Computed values

With DFT-r2SCAN, we obtain for MnPtBe4 in F-43m, no. 216 a net moment of 0.0 μB/atom.

Calculations on ScVBO4 in Pnma, no. 62 with DFT-r2SCAN yield a largest atomic moment of 2.08 μB, a magnetisation of 0.00 T and a lead of parallel spins over the best other order of -168 meV per magnetic atom.

With DFT-HSE06, we obtain for SrThN2 in R-3m, no. 166 a theoretical band gap of 1.9 eV.

Calculations on Cs2CuBeF6 in Pc with DFT-r2SCAN yield an energy of formation of -2.8 eV/atom.

With r2SCAN+rVV10, we obtain for Lu2CTe in P-3m1, no. 164 a net moment of 0.0 μB/atom.

With DFT-PBE, we obtain for Lu4GaS8 in F-43m an energy of formation of -1.6 eV/atom.

Measurements on Mg2Si (Fm-3m) find a volume of 21.34 Å³/atom (diffraction). Calculations on Mg2Si in I4/mcm with DFT-PBE yield a volume of 20 Å³/atom.

Calculations on Ho3Pt2Al3Si in P-62m, no. 189 with DFT-PBE yield a volume of 20 Å³/atom.

Calculations on NiFeReO6 in P-421m with r2SCAN+U yield a net moment of 0.0 μB/atom.

With DFT-r2SCAN, we obtain for Rb3In2CrO6 in R-3m, no. 166 a theoretical band gap of 2.0 eV.

With DFT-r2SCAN, we obtain for Co2VSb in Fm-3m, no. 225 a volume of 13 Å³/atom.

Measurements on SnS (Pnma) find a formation enthalpy of -105 kJ/mol, or -0.544 eV/atom. With r2SCAN+rVV10, we obtain for SnS in Pmn21, no. 31 an energy of formation of -0.5 eV/atom.

With DFT-r2SCAN, we obtain for SrMn2Sb2 in P-3m1, no. 164 a largest atomic moment of 4.26 μB, a magnetisation of 0.00 T and a lead of parallel spins over the best other order of -220 meV per magnetic atom.

Calculations on O3-NaTiO2 with r2SCAN linear response yield a magnon bandwidth by linear response of 709 meV, a Curie-Weiss temperature by linear response of 609 K and a mean-field Néel temperature by linear response of 623 K.

Calculations on Rb2C2 in P-62m, no. 189 with DFT-r2SCAN yield a volume of 27 Å³/atom.

Calculations on TiNb in Fd-3m, no. 227 (spin-restricted) with DFT-PBE yield an energy of formation of 0.0 eV/atom.

With DFT-r2SCAN, we obtain for GdMo2SiC in Cmcm, no. 63 a volume of 16 Å³/atom.

Calculations on Ti7F27 in C2, no. 5 with r2SCANh yield an energy of formation of -3.7 eV/atom.

Calculations on Sc3Bi in P63/mmc, no. 194 with DFT-r2SCAN yield a density of 6.05 g/cm³, an energy above competing phases of 122 meV/atom, a cohesive energy of 3.96 eV/atom and a states at Fermi level of 0.65 per eV per atom.

With DFT-PBEsol, we obtain for ScCrF5 in C2/m a net moment of 0.0 μB/atom.

Calculations on RbCuF4 in P-62m, no. 189 with DFT-r2SCAN yield a largest atomic moment of 1.12 μB, a magnetisation of 0.00 T and a lead of parallel spins over the best other order of -215 meV per magnetic atom.

With r2SCAN+rVV10, we obtain for NaAuSe in Fddd, no. 70 a volume of 25 Å³/atom.

In experiments on Rh2S3 (orthorhombic, Pbcn), the band gap is 0.8 eV (thermal gap). With DFT-HSE06, we obtain for Rh2S3 in R-3c a theoretical least direct gap of 1.43 eV.

With DFT-r2SCAN, we obtain for LaNiF7 in P21, no. 4 a volume of 14 Å³/atom.